| crystal | space group | system | method | volume per atom [Å3/atom] | observed |
|---|---|---|---|---|---|
| LaYV₂O₈ | I4̄m2, no. 119 | external pressure of 12 GPa | r2SCAN+SOC | 13.2 | - |
| ScRhSi | P-62m | - | r²SCAN | 15.7 | - |
| CsMgAgSe₂ | Cmme, no. 67 | - | HSE | 31.3 | - |
| SrAuSi3 | I4mm | - | GGA-PBEsol | 19.0 | - |
| ordered Cd₂PtIn₀.₅Al₀.₅ | P6̄m2, no. 187 | - | GGA-PBEsol | 19.0 | - |
| CoIr₃Sb₄Te₄ | R3, no. 146 | +2.4% isotropic strain within the (0001) plane | r²SCAN | 22.6 | - |
| Mo3AlCN | P-3m1 | - | r²SCAN | 12.1 | - |
| TiRhAs | F4̄3m, no. 216 | - | GGA-PBEsol | 16.5 | TiRhAs (Pnma): volume 14.88 Å³/atom (diffraction) |